We ran rev-vdW-DF2 on Ba5Pb3O8 (I4mm) and found that its cell volume per atom is 19.6 Å^3/atom.
We ran DFT-r2SCAN on monoclinic Mg2Au9 (C2/m, #12) and found that its cell volume per atom is 17.4 Å^3/atom.
When orthorhombic LaSeCl (Pnma, #62) is calculated with DFT-PBEsol, the cell volume per atom is 24.3 Å^3/atom.
When orthorhombic Ta2WPt (Ama2, #40) is calculated with DFT-r2SCAN, the cell volume per atom is 16.8 Å^3/atom.
When Fe5GaSn2 (Cmmm) is calculated with DFT-PBEsol, the cell volume per atom is 13.5 Å^3/atom.
We ran DFT-PBEsol on tetragonal TiRu2Pt2Al3 (P4mm, #99) and found that its cell volume per atom is 14.0 Å^3/atom.
We ran PET-MAD-S 1.6 (machine-learned potential) on tetragonal YRh2Zn4 (P42/mnm, #136) and found that its cell volume per atom is 16.3 Å^3/atom.
When cubic Y2CuGa (Fm-3m, #225) is calculated with DFT-PBEsol, the cell volume per atom is 21.3 Å^3/atom.
When hexagonal Mg3BN3 (magnesium boronitride) (P63/m, #176) is calculated with DFT-HSE06, the cell volume per atom is 10.0 Å^3/atom. Experiment gives Mg3BN3 (P63/mmc) a volume of 12.46 Å³/atom (diffraction).
We ran DFT-HSE06 on BeCu2Br4 (I-42m) and found that its cell volume per atom is 24.8 Å^3/atom.
When tetragonal MgYPd5P2 (P4/mmm, #123) is calculated with MACE-MPA-0 (machine-learned potential), the cell volume per atom is 16.1 Å^3/atom.
We ran DFT-PBEsol on hexagonal Mg2Si (dimagnesium silicide) (P-62m, #189) and found that its cell volume per atom is 19.3 Å^3/atom. In the lab, Mg2Si (Fm-3m) shows a volume of 21.34 Å³/atom (diffraction).
When cubic V12Mo2SiGe (Fm-3, #202) is calculated with OFR2, the cell volume per atom is 13.4 Å^3/atom.
We ran CHGNet 0.3.0 (machine-learned potential) on TiO2-II (Pbcn) and found that its cell volume per atom is 10.6 Å^3/atom. Experimentally, TiO2 (P42/mnm) has a volume of 10.39 Å³/atom (300 K, diffraction).
When Zn2HgS3 (P1) is calculated with rVV10, the cell volume per atom is 20.5 Å^3/atom.
We ran DFT-r2SCAN on tetragonal Zr5Ti3Co2Ag6 (I4mm, #107) and found that its cell volume per atom is 18.0 Å^3/atom.
When monoclinic Ti6C5O (C2/m, #12) is calculated with MACE-MPA-0 (machine-learned potential), the cell volume per atom is 10.1 Å^3/atom.
When tetragonal SrSiAs2 (I-42d, #122) is calculated with DFT-HSE06, the cell volume per atom is 25.4 Å^3/atom.
When BaNi2Si (R-3m) is calculated with DFT-r2SCAN, the cell volume per atom is 19.7 Å^3/atom.
We ran DFT-r2SCAN on trigonal Y2CuAl3 (P3m1, #156) and found that its cell volume per atom is 20.6 Å^3/atom.
When monoclinic Ba2SrIn2As2P2 (Cm, #8) is calculated with DFT-HSE06, the cell volume per atom is 29.2 Å^3/atom.
When tetragonal CaCu2Zn2 (I4/mmm, #139) is calculated with DFT-r2SCAN, the cell volume per atom is 17.3 Å^3/atom.
When Nb3VCu8 (C2/m) is calculated with PET-OMat-S (machine-learned potential), the cell volume per atom is 13.6 Å^3/atom.
When monoclinic CaLa2HfO6 (P21/c, #14) is calculated with SevenNet-l3i5 (machine-learned potential), the cell volume per atom is 14.7 Å^3/atom.